Simulation summary

MnPb2 (No. 140) by DFT-r2SCAN => magnetic moment per atom 0.0 Bohr magnetons per atom
MnCo2Ge (No. 225), at a pressure of 10 GPa by HISS => magnetic moment per atom 1.4 Bohr magnetons per atom; vs expt.: MnCo2Ge (Fm-3m) at ambient pressure: saturation moment per atom = 1.245 μB (5 K, SQUID magnetometry)
cubic perovskite strontium ferrate(IV) (No. 221) by vdW-DF => magnetic moment per atom 0.7 Bohr magnetons per atom; vs expt.: saturation moment per atom = 0.7 μB (in a saturating field, 4 K, pulsed-field magnetization along [111])
Cr5Al (No. 123) by EV93 (remark: doubtful) => magnetic moment per atom 0.5 Bohr magnetons per atom
In2CoSn (No. 194) by DFT (LDA) => magnetic moment per atom 0.2 Bohr magnetons per atom
MnCuSe2 (No. 115) by SCAN+rVV10 => magnetic moment per atom 1.0 Bohr magnetons per atom
Lu5Co4Cu (No. 123) by AM05+SOC => magnetic moment per atom 0.1 Bohr magnetons per atom
CoNiAgIr (No. 25), uniaxially strained by +0.5% along [010] by DFT-PBEsol => magnetic moment per atom 0.7 Bohr magnetons per atom
VNi2Si2 (No. 139) by DFT-HSE06 => magnetic moment per atom 0.2 Bohr magnetons per atom
ZrCo4Cu (No. 216) by DFT-r2SCAN => magnetic moment per atom 0.9 Bohr magnetons per atom
CrSe2 (chromium diselenide) (No. 63) by optPBE-vdW => magnetic moment per atom 0.0 Bohr magnetons per atom
NiCo2GeSi2 (No. 99), keeping the RuCo2GeSi2 lattice by DFT-PBEsol => magnetic moment per atom 0.0 Bohr magnetons per atom
MoNiCuAl (No. 216) by AM05+SOC => magnetic moment per atom 0.1 Bohr magnetons per atom
MoS2 (molybdenum disulfide) (No. 166), keeping the HfS2 lattice by rVV10 (remark: doubtful) => magnetic moment per atom 0.6 Bohr magnetons per atom
Ti2S3 (titanium(III) sulfide) (No. 12), keeping the Sc2S3 lattice by DFT (LDA) => magnetic moment per atom 0.1 Bohr magnetons per atom
Ti4Co3Cu (No. 47) by WC (remark: doubtful: the result may owe much to the strain of another method's geometry) => magnetic moment per atom 0.2 Bohr magnetons per atom
CrMn2Ni (No. 225) by optPBE-vdW (remark: doubtful) => magnetic moment per atom 1.1 Bohr magnetons per atom
Ta2BeCo3 (R-3m), on the lattice of Ta2BeNb3 by DFT-r2SCAN => magnetic moment per atom 1.2 Bohr magnetons per atom
LaFeF6 (Fm-3m), +1.6% biaxial strain in the (110) plane by CAM-B3LYP => magnetic moment per atom 0.6 Bohr magnetons per atom
TiFeCoSi (F-43m) by DFT-HSE06 (remark: doubtful) => magnetic moment per atom 0.2 Bohr magnetons per atom; vs expt.: saturation moment per atom = 0.3108 μB (magnetometry)
CoNiCu (No. 156) by DFT-HSE06 => magnetic moment per atom 0.9 Bohr magnetons per atom
CrIr3 (No. 221), (110) plane strained biaxially by +1.5%, remaining dimensions unchanged by DFT (LDA) => magnetic moment per atom 0.3 Bohr magnetons per atom
EuIn2O4I (No. 123) by DFT-HSE06 => magnetic moment per atom 0.8 Bohr magnetons per atom
NaFeSe3 (No. 148) by DFT-HSE06 => magnetic moment per atom 0.0 Bohr magnetons per atom
Co3CdN (No. 221) by M06-SX => magnetic moment per atom 0.8 Bohr magnetons per atom
Ba2FeLi (No. 160) by DFT-r2SCAN => magnetic moment per atom 0.0 Bohr magnetons per atom
CuF3 (copper(III) fluoride) (No. 12), -1.6% (001) biaxial strain by mTASK => magnetic moment per atom 0.5 Bohr magnetons per atom
AuCrS2 (No. 166) by PBEsol+U => magnetic moment per atom 0.0 Bohr magnetons per atom
Ta6Mn4CoPd (No. 139) by optB88-vdW => magnetic moment per atom 0.1 Bohr magnetons per atom
Ti6CN5 (No. 187) by DFT-HSE06 (remark: doubtful) => magnetic moment per atom 0.3 Bohr magnetons per atom
TaHf4VC3 (No. 156) by DFT (LDA) => magnetic moment per atom 0.0 Bohr magnetons per atom
MnGeF6 (No. 2) by DFT-r2SCAN => magnetic moment per atom 0.0 Bohr magnetons per atom